Crystal, Symmetry, System, Theory, Remark, Result, lab value
ZnAl2O4 spinel, Fd-3m, -, PBE+D3(BJ), doubtful: it includes the strain energy of another functional's geometry, ΔE_f -2.6 eV/atom, formation enthalpy = -2071 kJ/mol (298 K)
orthorhombic magnesium nickel carbide Mg3NiC4, "Immm, No. 71", -, r2SCAN meta-GGA, -, D(E) averaged from about 0.2 eV below to about 0.2 eV above E_F 0.296 states/eV per atom, -
monoclinic magnesium zinc oxide Mg5ZnO6, "C2/m, No. 12", "(1 0 0)-oriented surface, 19.0 Å thick film", r2SCAN meta-GGA, -, mean distance to the closest neighbouring atom 2.094 Å; distance between the top and bottom atomic planes of the slab 16.94 Å; minimum distance between any two atoms 2.077 Å, -
FeB, Cmcm, "(001) surface, 7.4 Å film", GGA-PBEsol, -, magnetic moment 0.7 μ_B/atom, -
HfS3TeZr, -, "neutral missing Zr atom (V_Zr) in a sheet, calculated in a cell of 36 atoms", HSE06 hybrid DFT, -, theoretical width of the largest electronic gap close to E_F 1.072 eV; theoretical gap between the highest occupied and lowest unoccupied levels 1.072 eV, -
D023 HfAl3, I4/mmm, "(100) surface, 6.0 Å film", MACE-MPA-0 (machine-learned potential), -, specific surface energy 1.7 J/m^2, -
MnP-type palladium monosilicide, "Pnma, No. 62", "(1 0 0)-oriented surface, 8.3 Å thick film", WC, -, N(E_F) 0.333 states/eV per atom, -
Ga4AlP5, Imm2, "(100) surface, 7.8 Å film", SCAN, -, theoretical min. direct gap 1.616 eV, -
monoclinic In3NP2, "Pm, No. 6", -, TPSS, doubtful: it includes the strain energy of another functional's geometry, ΔE_f 0.0 eV/atom, -
FeSi-type ruthenium monosilicide, "P213, No. 198", -, GGA-PBE, -, theoretical energy band gap 0.2 eV, band gap = 0.26 eV (electrical transport)
orthorhombic strontium zirconate, "Imma, No. 74", -, rSCAN, doubtful: it includes the strain energy of another functional's geometry, ΔE_f -3.6 eV/atom, SrZrO3 (Pnma): formation enthalpy = -1767.3 kJ/mol (298 K)
trigonal C4GeSi4Sn, "P3m1, No. 156", "P atom occupying a C lattice site (P_C) (site 1 of 4), 1/12 substitution", r2SCAN meta-GGA, doubtful: it includes the strain energy of another functional's geometry, ΔE_sub 0.9 eV, -
berndtite (tin disulfide), "P-3m1, No. 164", -, LDA (VWN), -, theoretical energy band gap 1.0 eV, band gap = 2.3 eV (hexagonal)
monoclinic indium monoselenide, "C2/m, No. 12", "freestanding sheet, number of layers: 4", DFT-LDA, -, E_vac − E_CBM 4.3 eV, "InSe (layered, R3m): electron affinity = 4.45 eV (few layers)"
rhombohedral yttrium nickel bismuth antimonide Y2Ni2BiSb, "R3m, No. 160", "(11-20)-oriented surface, 4.5 Å thick film", GGA-PBEsol, -, E_vac − E_CBM 3.2 eV, -
tetragonal strontium titanium niobium oxide Sr2TiNbO6, "P4/mmm, No. 123", "neutral missing O atom (V_O) (next to 2 Nb), 30-site supercell, all Δμ = 0 relative to the elemental phases", GGA-PBE, doubtful: it includes the strain energy of another functional's geometry, defect formation enthalpy ΔH_f 5.9 eV, -
orthorhombic cobalt nickel silicide CoNiSi2, "Pmn21, No. 31", "(0 1 0)-oriented surface, 5.2 Å thick film", DFT-LDA, -, D(E) averaged from about 0.2 eV below to about 0.2 eV above E_F 0.968 states/eV per atom, -
orthorhombic FeHSe2, "Pnma, No. 62", -, SevenNet-0 (machine-learned potential), -, Hill shear modulus 20.50 GPa; VRH Young's modulus 54.52 GPa; Hill-averaged Poisson ratio 0.330; polycrystalline longitudinal sound velocity 3.758 km s⁻¹; polycrystalline shear wave velocity 1.893 km s⁻¹; Θ_D (elastic) 253.0 K, -
orthorhombic lithium bismuth antimonide Li9Bi2Sb, "Immm, No. 71", "(0 0 1)-oriented surface, 7.0 Å thick film", HSE06@PBE, -, E_vac − E_CBM 3.4 eV, -
monoclinic Al2As2GaInSb2, "Pm, No. 6", "S atom occupying a Sb lattice site (S_Sb) (next to 2 Al, 1 Ga and 1 In), (001) biaxial strain ε_∥ = +1.2% (ordered-cell indexing), 25% S", GGA-PBE, -, a 7.404 Å; unit-cell parameter b 4.358 Å; cell length c 7.550 Å; ⟨d⟩ from the doped site to its 4 NNs 2.621 Å; atomic volume change ΔΩ/Ω_0 -0.745 %, -
Ge3Si3N8, P-6, "Sb substituting for Si, 1 in 6", MACE-MPA-0 (machine-learned potential), -, ΔE_sub 5.3 eV, -
trigonal magnesium zinc telluride MgZnTe2, "P3m1, No. 156", "(11-20)-oriented surface, 6.6 Å thick film", HSE06@PBE, -, E_vac − E_CBM 3.0 eV, -
orthorhombic hafnium zirconium titanium oxide HfZrTi2O8, "C222, No. 21", "neutral missing O atom (V_O) (next to 2 Ti and 1 Zr), calculated in a cell of 36 atoms", r2SCAN meta-GGA, -, highest spin magnetic moment among all atomic sites 0.206 μ_B, -
AgAu2, Immm, "(010) surface, 8.2 Å film", WC, -, D(E) averaged from about 0.2 eV below to about 0.2 eV above E_F 0.275 states/eV per atom, -